Zr2Mo2C3 (C2/m, #12), isolated Cd solute atom; DFT (r2SCAN); solution energy of Cd on the Zr site 2.95 eV; Zr-site substitutional solution enthalpy of Cd at solute saturation 2.95 eV; misfit volume of substitutional cadmium on the zirconium sublattice 2.0 Å3
alpha-WB (I41/amd); DFT (r2SCAN); volume per atom 10.3 Å³ per atom; vs observed: volume 10.27 Å³/atom (diffraction)
S2O5F2(103) surface (P-42_1c, #114); r2SCAN+rVV10 (remark: perhaps lowered by a distortion); surface energy σ 0.12 J m-2
LaSbS3(010) surface (P2_1/c, #14); DFT (r2SCAN); surface energy σ 0.28 J m-2
1T-NbS2 (P-3m1, #164); DFT (r2SCAN); formation energy per atom -1.17 eV per atom; vs observed: NbS2 (phase not stated): formation enthalpy -356 kJ/mol (298.15 K)
pyrochlore Y2Ge2O7 (Fd-3m); DFT (r2SCAN); computed minimum vertical gap between the valence and conduction bands 4.29 eV
K2CdSnO4 (C2, #5); r2SCAN+rVV10; formation energy per atom -1.65 eV per atom
Li4UO5 (I4/m, #87); DFT (r2SCAN); magnetic moment per atom 0.00 μ_B/atom
sapphire (Al2O3); DFT (r2SCAN); depth of the hole polaron level 2.37 eV; self-trapped hole (STH) binding energy 0.806 eV
Zr2CuGe4 (Cmcm, #63); DFT (r2SCAN); magnetic moment per atom 0.00 μ_B/atom
BaSr26O27 (Fm-3m); r2SCAN0; calculated density 5.12 g/cm3; energy above the lowest-energy combination of other phases 4 meV/atom
scheelite-type ScVO4 (I4_1/a, #88), point defect Ni_Sc; r2SCAN, against HSE06's band edges; defect donor level below the conduction band edge 2.97 eV; acceptor energy level E_A measured from the top of the valence band 1.19 eV; distance of the deepest charge transition level from the closer band edge 1.19 eV
Ce3Al (P63/mmc); DFT (r2SCAN); formation energy per atom -0.21 eV per atom; vs observed: formation enthalpy -22 kcal/mol (298 K)
M'-YTaO4 (P2/c); hybrid DFT (HSE06); computed E_g 5.68 eV; vs observed: band gap 5.1 eV (powder, absorption edge and luminescence excitation)
kagome Fe3Sn2; DFT (r2SCAN); computed E_g 0.00 eV
CuIn2Se4 (I-4, #82); r2SCAN+rVV10 (remark: with most of the surface rearranged); elongation of the Wulff shape 1.14; ECS flatness 1; percentage of total facet area from the dominant form in the equilibrium morphology 22 %; Wulff-averaged surface energy 0.50 J m-2; nanoparticle formation energy (size 5 nm) -0.398 eV per atom; particle sphericity from the Wulff construction 0.97
VSe2I2(001) surface (C2/m, #12); r2SCAN+D4; valence band maximum below the vacuum level 5.69 eV
MgMn5O8 (I-4m2); hybrid DFT (HSE06); computed minimum vertical gap between the valence and conduction bands 2.96 eV; calculated density 4.58 g/cm3; energy above the lowest-energy combination of other phases 2 meV/atom
Y3InO6(111) surface (P1, #1); DFT (r2SCAN) (remark: may be polar); surface energy σ 1.38 J m-2
Mn3Pd7 (C2/m); revTPSS; magnetic moment per atom 0.00 μ_B/atom
Ca3InSn3 (P-1, #2); r2SCAN+rVV10; volume per atom 28.9 Å³ per atom
Sc3Ir2Ge3 (Cmcm); DFT (r2SCAN); formation energy per atom -0.96 eV per atom
Mg2SeS (R-3m, #166); r2SCAN+rVV10; formation energy per atom -1.57 eV per atom
NiPt4Zn3 (I4/mmm, #139); DFT (r2SCAN); calculated density 15.47 g/cm3; energy above the lowest-energy combination of other phases 4 meV/atom; atomization energy per atom 4.48 eV per atom; electronic DOS g(E_F) 0.32 per eV per atom
Zr2InN (P63/mmc), (10-10) surface; the study of adsorption in BEEF-vdW (on RPBE's structures); standard deviation σ_BEEF of the binding energy of adsorbed CO 0.20 eV
Ga2Hf5N3 (R-3m), (01-12) surface; the study of adsorption in HSE06+D4 (starting from r2SCAN's structures); E_ads of CO (HSE06+D4) -1.53 eV
wurtzite-stannite Cu2MgSiS4; a search for surface states (r2SCAN+rVV10); computed band gap narrowing due to unoccupied surface states 0.00 eV; computed band gap narrowing due to occupied surface states 0.00 eV; computed total in-gap energy width of surface states 0.00 eV
VSbO5 (C2/c, #15); r2SCANh; computed minimum vertical gap between the valence and conduction bands 3.32 eV; computed band-gap energy (incl. SOC) 3.32 eV; calculated density 4.20 g/cm3; energy above the lowest-energy combination of other phases -29 meV/atom
AgCuCdSiS4 (I-4); r2SCAN+rVV10; elongation of the Wulff shape 1; ECS flatness 1.34; percentage of total facet area from the dominant form in the equilibrium morphology 25 %; Wulff-averaged surface energy 0.66 J m-2; nanoparticle formation energy (size 5 nm) -0.485 eV per atom; particle sphericity from the Wulff construction 0.948
GaSiSe (R-3m, #166); evGW0; computed E_g 2.07 eV
Ge2AsS2 (C2/m, #12); DFT (r2SCAN); magnetic moment per atom 0.00 μ_B/atom
Pb2Te5 (P1, #1); r2SCAN+rVV10; calculated density 7.20 g/cm3; energy above the lowest-energy combination of other phases 99 meV/atom; atomization energy per atom 2.86 eV per atom